DFT results

Calculations on Al$_{5}$N$_{2}$As$_{2}$Sb in R3m with vdW-DF-cx yield a DOS within ~0.2 eV of E$_{F}$ of 0.150 states/eV per atom. With DFT-PBEsol, we obtain for Cu3AuPd6 in C2 (remark: doubtful: the average over energy may be far from the value at the Fermi level itself, and can even change the other way) a DOS within ~0.2 eV of E$_{F}$ of 1.034 states/eV per atom. With DFT-PBEsol, we obtain for CaAu4Bi4 in I4/m a DOS within ~0.2 eV of E$_{F}$ of 0.389 states/eV per atom. Calculations on FeIrNiGa in F$\bar{4}$3m with PBEsol+SOC yield a DOS within ~0.2 eV of E$_{F}$ of 1.065 states/eV per atom, a highest spin moment of any atom of 2.875 Bohr magnetons and a magnitude of the largest atomic orbital magnetic moment of 0.079 Bohr magnetons. Calculations on Fe$_{2}$MnB$_{2}$ in P4/mbm with DFT-r2SCAN yield a DOS within ~0.2 eV of E$_{F}$ of 0.336 states/eV per atom, a spin polarisation near the Fermi level of 50.04 % and a highest spin moment of any atom of 2.959 Bohr magnetons. Calculations on SnSi$_{8}$C in R3m with DFT-PBEsol (remark: doubtful) yield a DOS within ~0.2 eV of E$_{F}$ of 0.152 states/eV per atom. Calculations on AgCu$_{4}$NiIn$_{2}$ in Pm with SCAN yield a DOS within ~0.2 eV of E$_{F}$ of 0.371 states/eV per atom. Calculations on TaNb$_{9}$ in P4/mmm with MS-B86bl yield a DOS within ~0.2 eV of E$_{F}$ of 1.587 states/eV per atom. With SCAN, we obtain for Mn$_{4}$GaC$_{2}$As in P$\bar{6}$m2 (pressure: 3 GPa) a DOS within ~0.2 eV of E$_{F}$ of 0.399 states/eV per atom, a spin polarisation near the Fermi level of -32.60 % and a highest spin moment of any atom of 2.373 Bohr magnetons. Calculations on NpCuPO in P4/nmm with DFT-PBEsol yield a DOS within ~0.2 eV of E$_{F}$ of 1.369 states/eV per atom, a spin polarisation near the Fermi level of 95.02 % and a highest spin moment of any atom of 2.684 Bohr magnetons. With DFT-r2SCAN, we obtain for AlB2-type TiB$_{2}$ (strained +1.12% in shear between [1$\bar{1}$00] and [11$\bar{2}$0]) a DOS within ~0.2 eV of E$_{F}$ of 0.130 states/eV per atom, a strain energy E$_{s}$ of 1.024 meV/atom and a shear stress component of 3.437 GPa. Calculations on LaFeO$_{3}$ in R$\bar{3}$c with SOGGA yield a DOS within ~0.2 eV of E$_{F}$ of 0.541 states/eV per atom, a spin polarisation near the Fermi level of -64.08 % and a highest spin moment of any atom of 2.543 Bohr magnetons. In experiments on LaFeO3 (orthorhombic perovskite, Pnma), the ordered moment is 4.6 μB (for Fe). With DFT-r2SCAN, we obtain for Sc$_{5}$Co$_{4}$Ga in P4/mmm a DOS within ~0.2 eV of E$_{F}$ of 0.375 states/eV per atom, a spin polarisation near the Fermi level of 10.34 % and a highest spin moment of any atom of 1.297 Bohr magnetons. With DFT-PBEsol, we obtain for Sc$_{5}$In$_{4}$Ga in P4/mmm a DOS within ~0.2 eV of E$_{F}$ of 0.950 states/eV per atom. With DFT-PBEsol, we obtain for Heusler MnCo2Si in Fm-3m (-1.2% biaxial strain in the (001) plane) a DOS within ~0.2 eV of E$_{F}$ of 0.298 states/eV per atom, a Fermi velocity averaged over the Fermi surface of 5.221 10⁵ m/s, a spin polarisation near the Fermi level of 95.67 %, a highest spin moment of any atom of 2.824 Bohr magnetons, a strain energy E$_{s}$ of 3.277 meV/atom and an average in-plane stress (σ$_{xx}$ + σ$_{yy}$)/2 (tensile > 0) of -3.991 GPa. As measured, unstrained MnCo2Si (Heusler, Fm-3m) has an ordered moment of 3.57 μB (for Mn). Calculations on ZrW$_{2}$TiC$_{4}$ in C2/m (biaxially strained by +1.6% in the (001) plane) with DFT-r2SCAN yield a DOS within ~0.2 eV of E$_{F}$ of 0.321 states/eV per atom, a strain energy E$_{s}$ of 10.78 meV/atom and an average in-plane stress (σ$_{xx}$ + σ$_{yy}$)/2 (tensile > 0) of 9.359 GPa.